Simulation summary

Q: What does r2SCANh give for Ta4AlC3 (P63/mmc)?
A: The elastic tensor component C33 is 462 GPa, the elastic tensor component C44 is 145 GPa and the elastic tensor component C66 is 177 GPa.

Task: estimate the DFT-r2SCAN result for A15 V3Ir (Pm-3n).
Answer: mean atomic volume 13 Å3/atom
Measurements on it find a volume of 13.70 Å³/atom (diffraction).

Q: What does DFT-r2SCAN give for RbClO3 (rubidium chlorate) (R3m)?
A: The computed energy band gap is 5.7 eV.

Task: estimate the PBE+U result for wolframite-type zinc tungstate.
Answer: high-frequency relative permittivity 5.10

Q: What does SCAN give for Zr2InC MAX phase?
A: The a-axis lattice constant is 3.360 Å and the c is 14.964 Å.
Experimentally, Zr2InC (P63/mmc) has a = 3.34, c = 14.91 Å (MAX phase).

Task: estimate the vdW-DF3-opt2 result for wurtzite-stannite Cu2CdSiS4.
Answer: mean atomic volume 19 Å3/atom
In experiments on it, the volume is 19.24 Å³/atom (diffraction).

Task: estimate the r2SCAN+rVV10 result for tetragonal zircon BiVO4 (I41/amd).
Answer: elastic tensor component C33 293 GPa, elastic tensor component C44 38.0 GPa and elastic tensor component C66 8.1 GPa

Q: What does BEEF-vdW, with its ensemble's spread give for Cr3B4 (Immm)?
A: The heat of formation is -0.4 eV atom⁻¹.
Measurements on Cr3B4 (Immm) find a formation enthalpy of -281.2 kJ/mol, or -0.4163 eV/atom (orthorhombic, 298 K).

Q: What does DFT-HSE06 give for Li2B4O7 (I41cd)?
A: The heat of formation is -2.5 eV atom⁻¹.
When it is measured, the formation enthalpy is -804 kcal/mol (298 K).

Task: estimate the HSEsol result for CdI2-type VCl2 (P-3m1).
Answer: heat of formation -1.9 eV atom⁻¹
In experiments on it, the formation enthalpy is -1.56 eV/atom (298 K).

Q: What does B3LYP give for cubic rubidium calcium fluoride?
A: The a-axis lattice constant is 4.507 Å.
As measured, RbCaF3 (Pm-3m) has a = 4.445 Å (diffraction).

Task: estimate the revPBE+D3 result for ReB4 (rhenium tetraboride) (P63/mmc).
Answer: B0 331 GPa

Q: What does optB88-vdW give for CeRh3 (Pm-3m)?
A: The heat of formation is -0.6 eV atom⁻¹.

Task: estimate the DFT-PBE result for 2-manganese tetraphosphide.
Answer: mean atomic volume 15 Å3/atom
Experiment gives it a volume of 14.61 Å³/atom (diffraction).

Q: What does MS2 give for LaPt (Cmcm)?
A: The a-axis lattice constant is 3.957 Å, the b-axis lattice constant is 10.982 Å and the c is 4.517 Å.
In experiments on it, a = 3.974, b = 11.037, c = 4.558 Å (on the paper's own axes).

Q: What does PBE+D3 give for sulvanite (Cu3VS4)?
A: The a-axis lattice constant is 5.311 Å.
As measured, Cu3VS4 (P-43m) has a = 5.391 Å (X-ray diffraction).

Q: What does optB86b-vdW give for chalcopyrite CdGeAs2 (I-42d)?
A: The computed energy band gap is 0.0 eV.
In experiments on it, the band gap is 0.57 eV.

Q: What does r2SCAN+D4 give for GdPt (Pnma)?
A: The magnetization M is 3.6 Bohr magnetons per atom.
Experimentally, it has a saturation moment per atom of 3.35 μB (polycrystal, 4.2 K, spontaneous magnetization).

Q: What does rev-vdW-DF2 give for monoclinic Fe4Al13?
A: The magnetization M is 0.0 Bohr magnetons per atom.

Task: estimate the DFT-r2SCAN result for LaCoGe3 (I4mm).
Answer: longitudinal sound velocity 4.92 km s⁻¹, transverse sound velocity vt 2.82 km s⁻¹ and θ_Debye 352 K

Task: estimate the SCAN result for K3YF6 (potassium hexafluoroyttrate) (P21/c).
Answer: mean atomic volume 18 Å3/atom

Task: estimate the revPBE result for pyrite-type platinum diantimonide.
Answer: aggregate shear modulus 53.7 GPa, Young's modulus (isotropic average) 136 GPa, Poisson's ratio (polycrystalline average) 0.270, elastic tensor component C11 200 GPa, elastic tensor component C12 48.1 GPa and elastic tensor component C13 48.1 GPa
When PtSb2 (Pa-3) is measured, the C11 is 260 GPa (pyrite, single crystal, 298 K, ultrasonic pulse-echo) and the C12 is 68 GPa (pyrite, single crystal, 298 K, ultrasonic pulse-echo).

Task: estimate the r2SCANh result for CsSmGeSe4 (P212121) (remark: 4f levels left out).
Answer: computed direct gap Eg^dir 2.73 eV
Measurements on it find a band gap of 2.2 eV.

Q: What does BLYP give for D0a NbNi3?
A: The a-axis lattice constant is 4.328 Å, the b-axis lattice constant is 5.188 Å and the c is 4.615 Å.
In experiments on it, a = 4.25, b = 5.11, c = 4.54 Å (diffraction, on the paper's own axes).

Q: What does DFT-PBE give for Cu3N (Pm-3m)?
A: The computed energy band gap is 0.2 eV.
Measurements on Cu3N (Pm-3m) find a band gap of 1.75 eV.

Q: What does r2SCAN+rVV10 give for scheelite-type BaWO4 (I41/a) (remark: without LO-TO splitting)?
A: The highest-frequency Γ mode without LO–TO splitting is 940 cm^-1.
Experiment gives it a highest zone-centre phonon of 924 cm⁻¹ (scheelite, tetragonal, powder, Raman).

Q: What does RPBE give for zinc-blende cadmium telluride (F-43m)?
A: The aggregate shear modulus is 12.8 GPa, the Young's modulus (isotropic average) is 33.7 GPa, the Poisson's ratio (polycrystalline average) is 0.314, the elastic tensor component C11 is 41.1 GPa, the elastic tensor component C12 is 24.9 GPa and the elastic tensor component C13 is 24.9 GPa.
Experimentally, it has a shear modulus of 13.9 GPa (polycrystal), a Young's modulus of 37 GPa (zincblende), a Poisson's ratio of 0.4, a C11 of 53.5 GPa (cubic) and a C12 of 37.4 GPa (293 K).

Task: estimate the DFT-PBEsol result for FeOCl (iron oxychloride) (Pmmn).
Answer: aggregate shear modulus 14.9 GPa, Young's modulus (isotropic average) 37.1 GPa, Poisson's ratio (polycrystalline average) 0.244, elastic tensor component C11 120 GPa, elastic tensor component C12 47.3 GPa and elastic tensor component C13 3.5 GPa

Q: What does B3LYP give for URu2Si2 (I4/mmm)?
A: The magnetization M is 0.5 Bohr magnetons per atom.

Task: estimate the r2SCAN+rVV10, at 300 K with vibrations result for rock-salt RbBr (Fm-3m).
Answer: mean atomic volume 41 Å3/atom
Experimentally, RbBr (Fm-3m) has a volume of 40.65 Å³/atom (diffraction).

Q: What does r2SCAN+D4 give for spessartine (Mn3Al2Si3O12)?
A: The B0 is 182 GPa.
Measurements on Mn3Al2Si3O12 (Ia-3d) find a bulk modulus of 178.8 GPa (spessartite, garnet, single crystal, 298 K, adiabatic, 95 mol% spessartite).

Task: estimate the r2SCAN+rVV10, corrected for spin-orbit coupling result for demicheleite-(Br) (bismuth sulfobromide).
Answer: heat of formation -0.6 eV atom⁻¹
Measurements on it find a formation enthalpy of -168 kJ/mol, or -0.581 eV per atom (give or take 0.02, at 298 K, from decomposition pressures).